{"compound": "TiPt3Se4Te4", "space_group": "P3m1", "method": "PBE+D3(BJ)", "unit-cell parameter a [Å]": 3.836, "length of lattice vector c [Å]": 20.96, "density [g/cm³]": 9.072, "mean NN distance [Å]": 2.622}
{"compound": "GaAl2Sb3", "space_group": "I-4m2", "method": "WC", "calculated Eg [eV]": 0.7}
{"compound": "thorianite (thorium oxide)", "system": "(001) in-plane biaxial strain of +2%, no out-of-plane cell relaxation", "method": "DFT-r2SCAN", "remark": "doubtful", "directionally averaged hole effective mass (harmonic mean) [m0]": 1.298}
{"compound": "ordered PdSi0.25Ge0.75", "space_group": "P21/m", "system": "at 3 GPa", "method": "DFT-PBEsol", "atomic volume [Å³/atom]": 15}
{"compound": "MgSr2TeO6", "space_group": "P4/mmm", "system": "at 2 GPa", "method": "DFT-r2SCAN", "atomic volume [Å³/atom]": 13}
{"compound": "4H-carborundum", "system": "(0001) in-plane biaxial strain of +4.5%", "method": "GFN1-xTB (tight binding)", "calculated Eg [eV]": 2.4, "measured": "unstrained SiC (4H polytype, P63mc): band gap = 3.26 eV"}
{"compound": "MoReTe4", "space_group": "C2/m", "method": "rev-vdW-DF2", "mean density of states in a window of roughly ±0.4 eV centred on EF [states/eV per atom]": 0.394}
{"compound": "GaAlCO", "space_group": "P3m1", "system": "at 15 GPa", "method": "DFT-PBEsol", "change in cell volume [%]": -8.409}